At the PBE+D3(BJ) level, SnSiTe (space group #129) shows a bulk modulus of 50 GPa.

According to PET-MAD-S 1.6 (machine-learned potential), GaAlSb2 (space group P-4m2) has a bulk modulus of 50 GPa.

According to GGA-PBEsol, Zn4Te3Se (space group #215) has a bulk modulus of 53 GPa.

According to EAM (force field), intermetallic Ti2MoNi (space group #123) has a bulk modulus of 139 GPa.

According to GFN1-xTB (tight binding), SnSi5 (tin silicide) (space group #156) (constrained to the GeSi5 lattice) has a bulk modulus of 101 GPa.

At the PET-MAD-S 1.6 (machine-learned potential) level, ZrSn2N4 (zirconium tin nitride) (space group #6) shows a bulk modulus of 100 GPa.

According to SevenNet-0 (machine-learned potential), intermetallic CrMnZnAl9 (space group #187) has a bulk modulus of 98 GPa.

According to PET-OMat-S (machine-learned potential), V2PtNiSi4 (vanadium platinum nickel silicide) (space group #6) has a bulk modulus of 157 GPa.

According to SevenNet-l3i5 (machine-learned potential), Al5P4As (space group #44) has a bulk modulus of 83 GPa.

According to DFT-LDA, SnBrI (space group #156) has a bulk modulus of 20 GPa.

According to DFT-LDA, Ti4C3N (space group #221) has a bulk modulus of 295 GPa.

At the GGA-PBE level, 2H-zinc sulphide (wurtzite-type initial configuration) shows a bulk modulus of 70 GPa. Experiment gives it a bulk modulus of 76 GPa (single crystal).

At the GGA-PBE level, GaSb (gallium antimonide) shows a bulk modulus of 45 GPa. When GaSb (F-43m) is measured, the bulk modulus is 56.3 GPa (zincblende).

According to GGA-PBEsol, MgScSe2I (space group #119) has a bulk modulus of 44 GPa.

At the PET-MAD-S 1.6+D3(BJ) (machine-learned potential) level, YGaAlN3 (yttrium gallium aluminum nitride) (space group #156) shows a bulk modulus of 216 GPa.

At the GGA-PBE level, Ga2AlN3 (gallium aluminum nitride) (space group #164) (constrained to the Sc2AlN3 lattice) shows a bulk modulus of 123 GPa.

According to PET-MAD-S 1.6 (machine-learned potential), GaIn6As5Sb2 (space group #160) has a bulk modulus of 52 GPa.

At the GGA-PBEsol level, wurtzite tin carbide shows a bulk modulus of 137 GPa.

According to PET-OMat-S (machine-learned potential), Mg6Zn2BN (space group P4/mmm) has a bulk modulus of 58 GPa.

At the DFT-LDA level, B4N3P (space group #187) shows a bulk modulus of 110 GPa.

According to PET-OMat-S (machine-learned potential), intermetallic Ti4NiCu3Al4 (space group #6) has a bulk modulus of 120 GPa.

At the PET-OMat-S+D3(BJ) (machine-learned potential) level, Li2ZrWO6 (lithium zirconium tungsten oxide) (space group #146) shows a bulk modulus of 123 GPa.

According to SevenNet-0 (machine-learned potential), ScInN2 (scandium indium nitride) (space group #123) (at a pressure of 6 GPa) has a bulk modulus of 206 GPa.

At the GGA-PBE level, ZrWC (space group P3m1) shows a bulk modulus of 219 GPa.

According to MACE-MPA-0 (machine-learned potential), FeCo2CSn (space group #123) has a bulk modulus of 220 GPa.

At the MACE-MPA-0 (machine-learned potential) level, Sc6GaAlN8 (scandium gallium aluminum nitride) (space group #156) (remark: doubtful) shows a bulk modulus of 157 GPa.

At the PET-OMAD-S (machine-learned potential) level, intermetallic Ag3Ga3Sn2 (space group #25) shows a bulk modulus of 66 GPa.

According to PET-OMat-S (machine-learned potential), Ni2GeSi (space group #8) has a bulk modulus of 147 GPa.

According to DFT-LDA, Y2ScGaN4 (yttrium scandium gallium nitride) (space group #166) has a bulk modulus of 200 GPa.

According to PET-OMat-S (machine-learned potential), hexagonal tantalum diboride (constrained to the MoB2 lattice) has a bulk modulus of 308 GPa. Experimentally, TaB2 (AlB2-type hexagonal, P6/mmm) has a bulk modulus of 336.3 GPa (powder, equation of state from high-pressure X-ray diffraction).

At the PBE+D3 level, wurtzite ZnO (space group P63mc) shows a bulk modulus of 155 GPa. In the lab, ZnO (P63mc) shows a bulk modulus of 143 GPa.

At the MACE-MPA-0 (machine-learned potential) level, AlInSiGeO7 (space group #1) shows a bulk modulus of 152 GPa.